DFT results

According to DFT-r2SCAN, TaFeRh<sub>2</sub> (#123) (remark: doubtful) has a volume of 14.3 Å³ per atom.
Measurements on unstrained PbWO4 (I41/a) find an optical gap of 4.3 eV (exciton peak from polarized reflectivity). At the ωB97X level, lead tungstate (PbWO<sub>4</sub>) (#88) (at the lattice parameters of CaWO<sub>4</sub>) shows a computed smallest direct gap of 8.606 eV.